Computed values

According to PBEsol0, Lu4Se3O4 (Amm2, No. 38) (remark: doubtful: the k-mesh, or the interpolation on it, may be too coarse) has a calculated direct band gap of 2.583 eV.
According to WC, FeRu2Hf3 (P4/mmm, No. 123) has a net magnetization of 0.03 μ_B/atom.
At the DFT (PBEsol) level, Mn2CoGe (F-43m) (-1% biaxial strain in the (001) plane) (remark: without LO-TO splitting) shows a maximum zone-center phonon frequency (no LO-TO splitting) of 274 1/cm.
At the hybrid DFT (HSE06) level, AuCs4Br3 (Cmmm, No. 65) shows an atomic volume of 50.2 A^3/atom.
At the PBEsol+SOC level, Co4Pd3Ni (C222, No. 21) shows a DOS within ~0.2 eV of E_F of 1.137 states/eV per atom, a maximum site-projected spin moment of 1.892 μ_B and a maximum on-site orbital magnetic moment (absolute value) of 0.100 μ_B.
According to DFT (r2SCAN), MoV (Cmmm, No. 65) has an EPC constant λ of 0.410 and a mean free path l_e of conduction electrons at 300 K of 8.505 nm.
According to CAM-B3LYP, VLi5O5 (C2/m, No. 12) has a calculated direct band gap of 6.019 eV, a G_H of 76.83 GPa, a Hill-averaged Young's modulus of 189.5 GPa, an isotropic Poisson ratio (VRH) of 0.233, a polycrystalline longitudinal sound velocity of 8.701 km/s and a shear sound speed (polycrystalline) of 5.131 km/s.
According to DFT (PBEsol), InAuAg2 (P4/mmm, No. 123) has a room-temperature resistivity of 5.9 μΩ·cm.
At the hybrid DFT (HSE06) level, LiNaO (Cmmm, No. 65) shows a ρ of 2.036 g/cm^3, a ⟨d_NN⟩ of 1.999 angstrom, an average distance from Li to its 3 nearest neighbors of 1.963 angstrom and an average distance from Na to its 3 nearest neighbors of 2.240 angstrom.
According to PET-MAD-S 1.6 (machine-learned potential), Ag6ScY3 (Amm2, No. 38) has a shear sound speed (polycrystalline) of 1.967 km/s and a θ_D from the mean sound velocity of 235.4 K.
At the hybrid DFT (HSE06) level, ZnPt2Rh (Cmmm, No. 65) (-3% (001) biaxial strain) shows an atomic volume of 13.9 A^3/atom.
At the optB88-vdW level, PbGa2PdCa (I4mm, No. 107) shows an atomic volume of 23.2 A^3/atom.
At the DFT (r2SCAN) level, NiSc2As (Amm2, No. 38) (-3% (001) biaxial strain) shows a DOS within ~0.2 eV of E_F of 0.528 states/eV per atom, a Fermi-surface average of v_F of 3.122 10⁵ m/s, an E_strained − E_unstrained of 22.61 meV/atom and a mean in-plane normal stress in the tension-positive convention of -7.173 GPa.
According to DFT (r2SCAN), Al2GaP2Sb (I-4m2, No. 119) has an effective mass of electrons of 0.35 m₀.
In experiments on unstrained AlSb (F-43m), the volume is 28.86 Å³/atom (diffraction). At the hybrid DFT (HSE06) level, zincblende AlSb ([110] axis strained uniaxially by +2%) shows an atomic volume of 29.7 A^3/atom.
According to PET-OMat-S (machine-learned potential), Ag5Pt (P-6m2, No. 187) has a lowest Γ-point phonon frequency excluding acoustic modes (imaginary reported as negative) of 31.00 1/cm.
According to SCAN+rVV10, MnCaS2O8 (C2/m, No. 12) has a maximum site-projected spin moment of 4.581 μ_B.
At the PET-MAD-S 1.6+D3(BJ) (machine-learned potential) level, AlK2H5 (P4/mmm, No. 123) shows an atomic volume of 15.0 A^3/atom.
According to DFT (PBEsol), Mo2CSi (P63/mmc) (remark: without LO-TO splitting) has a maximum zone-center phonon frequency (no LO-TO splitting) of 610 1/cm.
At the SevenNet-l3i5 (machine-learned potential) level, WTa5 (P-3m1, No. 164) (under 8 GPa) shows a lowest Γ-point phonon frequency excluding acoustic modes (imaginary reported as negative) of 86.58 1/cm.
At the hybrid DFT (HSE06) level, Sc2TeS (R3m) shows an atomic volume of 20.8 A^3/atom.
As measured, Cu2CdSnS4 (I-42m) has a band gap of 1.45 eV. According to hybrid DFT (HSE06), Cu2CdSnS4 (I-4) has a calculated band-gap energy of 0.97 eV.
At the DFT (PBEsol) level, GaZnAgTi (P4mm, No. 99) shows a heat of formation of -0.23 eV per atom.
At the DFT (PBEsol) level, RhNiP (F-43m) shows an atomic volume of 12.7 A^3/atom.